Computed values

At the DFT-LDA level, AgCd5 intermetallic [P4/mmm, No. 123] (remark: doubtful: it includes the strain energy of another functional's geometry) shows a formation energy from the elements of 0.03 eV/atom. At the PET-OMat-S (machine-learned potential) level, Al2S2Te [I41md, No. 109] shows a formation energy from the elements of -0.88 eV/atom. At the MS-PBEl level, NbNiPd intermetallic [Pmmm, No. 47] (1/1 SL) (remark: doubtful: it includes the strain energy of another functional's geometry) shows a formation energy from the elements of -0.33 eV/atom. At the vdW-DF2 level, BaSrCoGe [Pm] (1 + 1 superlattice) (remark: doubtful: it includes the strain energy of another functional's geometry) shows a formation energy from the elements of -0.23 eV/atom. According to r2SCAN meta-GGA, the niobium iridium silicide NbIrSi [Pnma, No. 62] has a mean density of states in a window of roughly ±0.4 eV centred on EF of 0.333 states/eV per atom. At the DFT (PBEsol) level, Ge4N4SO [Cm] (remark: doubtful: two programs disagree under PBEsol) shows a formation energy from the elements of -0.44 eV/atom. According to WC, NbNi3 [P63/mmc] has a mean density of states in a window of roughly ±0.4 eV centred on EF of 0.607 states/eV per atom. At the RPA@r2SCAN level, Ni6SiGe [Fm-3m, No. 225] (1/1 SL) shows a formation energy from the elements of -0.30 eV/atom. At the r2SCAN meta-GGA level, CsAlAsH [P3m1, No. 156] (remark: doubtful) shows an electron effective mass m* of 0.22 m_e. According to PET-OMat-S (machine-learned potential), CsNaZn2AsP [P4mm, No. 99] (1/1 SL) has a VRH shear modulus G of 16.12 GPa, a Young's modulus E in the Hill approximation of 39.44 GPa, an elastic constant C11 of 62.83 GPa, an elastic constant C12 of 11.85 GPa, an elastic constant C13 of 10.10 GPa and an elastic constant C33 of 33.41 GPa. According to PBEsol+SOC, TiAu2 [P6/mmm] has a mean density of states in a window of roughly ±0.4 eV centred on EF of 0.706 states/eV per atom. At the WC level, PtAuAl intermetallic [Cmmm, No. 65] (1/1 SL) shows a mean density of states in a window of roughly ±0.4 eV centred on EF of 0.329 states/eV per atom. At the r2SCAN meta-GGA level, the rubidium strontium calcium phosphide Rb2SrCaP2 [P-4m2, No. 115] shows a formation energy from the elements of -0.91 eV/atom. At the r2SCAN+rVV10 level, the strontium calcium fluoride SrCaF4 [P4/nmm, No. 129] (2/2 SL) shows an atomic volume of 14.6 Å³/atom. At the M08-SO level, Be8CoIrAl2 intermetallic [P-4m2, No. 115] (1/1 SL) shows a median photon energy of the optical transitions of 5.949 eV. According to DFT (PBEsol), Mn2Fe4SiGe [P4/mmm, No. 123] (2/2 SL) has a net magnetic moment μ of 1.43 μ_B/atom. According to r2SCAN+D4, the indium selenide InSe [Pnnm, No. 58] has a strong-absorption onset (α = 10 μm⁻¹) of 1.916 eV, a reflectivity at 589 nm of 37.19 %, a RI at 589 nm of 3.989, an extinction coefficient κ (λ = 589 nm) of 0.717, a RI at 193 nm of 1.619 and an extinction coefficient κ (λ = 193 nm) of 2.096. According to r2SCAN-L, Na2ZnFeF6 [Amm2] (2 + 2 superlattice) has a highest spin magnetic moment among all atomic sites of 3.655 μ_B. According to DFT (PBEsol), the calcium silver gold nitride Ca4AgAuN2 [C2/m, No. 12] (2/2 SL) has a calculated bandgap of 0.00 eV. According to PET-OMat-S (machine-learned potential), the ruthenium oxide RuO2 [P42/mnm, No. 136] has an atomic volume of 10.6 Å³/atom. In experiments on RuO2 (P42/mnm), the volume is 10.46 Å³/atom (diffraction). At the HSEsol level, Ni4BC [P-6m2, No. 187] (1/1 SL) shows a calculated bandgap of 0.00 eV. At the DFT (PBEsol) level, Ta2Nb5V5 intermetallic [P2/m, No. 10] (1/1 SL) shows a calculated bandgap of 0.00 eV. According to r2SCAN meta-GGA, the potassium gadolinium selenide KGdSe2 [R-3m, No. 166] has a directionally averaged hole effective mass (harmonic mean) of 0.423 m_e and a highest spin magnetic moment among all atomic sites of 6.772 μ_B. At the r2SCAN+rVV10 level, the lithium cobalt iridium silicide LiCoIrSi [R-3m, No. 166] (2/2 SL) shows a mean density of states in a window of roughly ±0.4 eV centred on EF of 0.396 states/eV per atom. At the r2SCAN meta-GGA level, A15 V3Pd [Pm-3n, No. 223] shows a ρ of 7.878 g/cm^3, an average nearest-neighbor distance of 2.461 Å, an a of 4.781 Å and an avg. distance from Pd to its 12 NNs of 2.673 Å. In experiments on it, a = 4.816 Å (Cr3Si type). At the WC level, BaSrMg2P2H2 [P3m1] (1 + 1 superlattice) shows a calculated bandgap of 1.56 eV. At the TM level, β-Co shows a mean density of states in a window of roughly ±0.4 eV centred on EF of 1.001 states/eV per atom, a degree of spin polarisation around EF of -70.45 % and a highest spin magnetic moment among all atomic sites of 1.702 μ_B. In experiments on Co (cubic close-packed (fcc), nanocrystalline, Fm-3m), the ordered moment is 1.8 μB (film, 21.6 nm, for Co, 300 K, SQUID magnetometry). At the r2SCAN meta-GGA level, the tantalum molybdenum ruthenium silicide TaMoRu2Si2 [Pmm2, No. 25] (1/1 SL) shows a ρ of 10.35 g/cm^3, an average nearest-neighbor distance of 2.521 Å, an a of 2.851 Å, a b of 4.170 Å, a lattice parameter c of 7.221 Å and an avg. distance from Mo to its 14 NNs of 2.795 Å. At the HSE06 hybrid DFT level, B2 MgLi [Pm-3m, No. 221] shows an atomic volume of 20.2 Å³/atom. At the HSE06 hybrid DFT level, the silver indium selenide AgInSe2 [R3m, No. 160] shows a mean density of states in a window of roughly ±0.4 eV centred on EF of 0.101 states/eV per atom. According to MACE-MPA-0 (machine-learned potential), Nb4Cr2IrRh intermetallic [P4/mmm, No. 123] (2/2 SL) has an atomic volume of 15.6 Å³/atom. According to PBEsol+SOC, Ti2Rh intermetallic [I4/mmm, No. 139] has a mean density of states in a window of roughly ±0.4 eV centred on EF of 0.664 states/eV per atom.